DFT results

GGA-PBE run on CsCl-type YRh finished: formation energy = -0.83 eV/atom [expt.: formation enthalpy = -0.7887 eV/atom (powder, direct synthesis calorimetry at 1473 K)]
PBEsol run on Si: the Si(001) surface with 1 B and 1 C added, structure 60cc3f finished: energy from the start = 0.00 eV
PBE run on TiN on nitride planes Al·Al·Al·Al·Al·Al·Al·Al·Al·Al·Al·Al on GaN at −2.4% strain, In in channel plane 3 (remark: planes in order from the GaN) finished: sheet density = 27.2 10¹²/cm², mean barrier height = 1.91 eV, least buckling of a nitride plane = 0.61 Å, depth of the electron gas = 5.94 Å, subband splitting = 1.18 eV
the study of a defect (r2SCAN+rVV10, against HSE06's band edges) run on Cs2LiRhI6 in P-3m1, interstitial H finished: defect's formation energy in mid-gap, under the growth that favours it = 1.55 eV, formation energy of interstitial H⁺ at the valence-band top = 0.65 eV
r²SCAN run on CaLaNiCu3 in Cm finished: formation energy = -0.12 eV/atom
r²SCAN run on SrHg2F6 in Immm finished: computed least direct gap = 2.53 eV
r2SCAN+D4 with independent particles and HSE06's gap, at 589 nm run on LaBi2O4I in P4/mmm, gap: HSE06, wavelength: 589, thickness: 500 finished: refractive index at 589 nm, if that lies below the direct gap = 2.60, birefringence at 589 nm, if that lies below the direct gap = 0.220
GGA-PBE run on SrYGa2 in Pmmn finished: volume = 27.6 Å³/atom